formula & space group & experiment & theory & magnetic moment [μB/atom] \\
\hline
NSiTi2 & P63/mmc, #194 & - & r2SCAN & 0.00 \\
thallium bismuth disulfide (TlBiS2) & R-3m, #166 & - & r2SCAN & 0.00 \\
orthorhombic GdO3Ti & - & saturation moment per atom 1.216 μB (single crystal, 5 K, vibrating-sample magnetometry at 9 T) & r2SCAN & 1.20 \\
P2TiW & P-3m1, #164 & - & r2SCAN & 0.00 \\